Computed values

When tetragonal BaIn₂ (space group No. 129) (uniaxial [110] strain of -4.5%, laterally clamped) is calculated with HSE06, the calculated electronic band gap is 0.00 eV. We ran revPBE on orthorhombic Ni₅CoSi₂Ge (space group No. 38) (remark: doubtful: it includes the strain energy of another functional's geometry) and found that its formation energy from the elements is -0.35 eV per atom. We ran PBE on Mg2Cd3SeTe4 (space group Cm) and found that its CBM effective mass is 0.11 m0. When GeSi2N4 (space group Cc) (-1% uniaxial strain along [001]) is calculated with GFN1-xTB (tight binding), the average volume per atom is 10.8 Å³ per atom. We ran HSE06 on monoclinic SiGe₅N₈ (space group No. 6) and found that its calculated direct band gap is 3.924 eV. Experimentally, CrN (Fm-3m) has a highest zone-centre phonon of 403 cm⁻¹ (film, 300 K, far-infrared ellipsometry). When hexagonal chromium mononitride (space group No. 187) (fixed MoN cell) is calculated with PBEsol (remark: without LO-TO splitting), the top zone-centre optical mode is 366 cm-1. Measurements on unstrained CuInO2 (R-3m) find a volume of 13.60 Å³/atom (diffraction). When delafossite CuInO2 (space group R-3m) (-0.8% biaxial strain in the (11-20) plane) is calculated with PBEsol+D3, the average volume per atom is 13.6 Å³ per atom. We ran optB88-vdW on tetragonal CaMgBiF (space group No. 129) and found that its CBM effective mass is 0.68 m0. When monoclinic Bi₃SbSe₃Te₃ (space group No. 6) is calculated with PBE+D3(BJ), the minimum optical phonon frequency ω_min at the Γ point (imaginary modes negative) is 36.20 cm-1. When Ag5As (space group R32) (-1.6% biaxial strain in the (0001) plane) is calculated with PBEsol, the average volume per atom is 16.7 Å³ per atom. We ran r²SCAN on orthorhombic W₃Ta₅ (space group No. 35) (fixed W₃Mo₅ cell) and found that its calculated electronic band gap is 0.00 eV. In experiments on Sb (R-3m), the transverse speed of sound is 1800 m/s (295 K) and the Debye temperature is 200 K (calorimetric, heat capacity Debye fit). When cubic antimony (space group No. 229) is calculated with PBE+D3(BJ), the transverse wave speed cT in a polycrystalline solid is 1.828 km s⁻¹ and the Debye temperature (elastic) is 204.5 K. In the lab, CaS (Fm-3m) shows a volume of 23.03 Å³/atom (diffraction). We ran MACE-MPA-0 (machine-learned potential) on rocksalt calcium sulphide and found that its average volume per atom is 23.4 Å³ per atom. When tetragonal ZrTiN₂ (space group No. 123) ((001) biaxial strain, ε = -1.6%) is calculated with LAK, the calculated electronic band gap is 0.00 eV. We ran rev-vdW-DF2 on orthorhombic PbCdS₂ (space group No. 38) and found that its formation energy from the elements is -0.50 eV per atom. Experiment gives NaSbS2 (C2/c) an optical gap of 1.73 eV (at room temperature, by diffuse reflectance, on a powder). We ran HSE06@PBE on rhombohedral sodium antimony disulfide (space group No. 166) and found that its calculated electronic band gap is 1.57 eV. When tetragonal YVCu₂Si₄ (space group No. 99) is calculated with PBEsol, the DOS within ~0.2 eV of EF is 0.377 states/eV per atom. In experiments on InS (Pnnm), the formation enthalpy is -0.729 eV/atom (298 K, combustion calorimetry). When InS (space group P63mc) is calculated with r²SCAN, the formation energy from the elements is -0.41 eV per atom. Measurements on YSb (Fm-3m) find a density of 5.97 g/cm³ (298 K). We ran r²SCAN on hexagonal yttrium antimonide (space group No. 194) and found that its ρ is 5.674 g/cm³, its mean NN distance is 3.137 Å, its unit-cell parameter a is 4.361 Å, its c lattice constant is 7.488 Å and its shortest Y nearest-neighbor distance is 3.137 Å. When monoclinic Na₂CoSnO₄ (space group No. 12) ((001) biaxial strain, ε∥ = +2%, ε⊥ = 0) is calculated with r²SCAN, the magnetic moment per atom is 0.38 Bohr magnetons per atom. Experiment gives Cd2SnO4 (Pbam) a = 5.546, b = 9.888, c = 3.193 Å (diffraction, on the paper's own axes). When Sr2PbO4-type cadmium orthostannate is calculated with PBE, the ρ is 7.265 g/cm³, the mean NN distance is 2.162 Å, the unit-cell parameter a is 5.662 Å, the unit cell dimension b is 10.13 Å, the c lattice constant is 3.248 Å and the shortest Sn nearest-neighbor distance is 2.085 Å. We ran r2SCAN+D3(BJ)-ATM+SOC on Li2ZrTeO6 (space group R3) (-0.8% biaxial strain in the (0001) plane) (remark: doubtful) and found that its orientationally averaged effective hole mass (harmonic average) is 2.645 m0. When monoclinic K₂Ag₂SiGeO₆ (space group No. 5) is calculated with r²SCAN, the formation energy from the elements is -1.68 eV per atom. When unstrained GaN (hexagonal, P63mc) is measured, the density is 6.1 g/cm³ (293 K). When unstrained GaN (wurtzite, P63mc) is measured, a = 3.189, c = 5.186 Å (298 K). We ran PBEsol on gallium(III) nitride (+2% uniaxial strain parallel to [0001]) and found that its unit-cell parameter a is 3.170 Å, its c lattice constant is 5.287 Å, its ρ is 6.043 g/cm³, its mean NN distance is 1.949 Å, its shortest Ga–X distance (X in the first shell) is 1.949 Å and its maximum distance from Ga to its first-shell neighbors is 1.973 Å.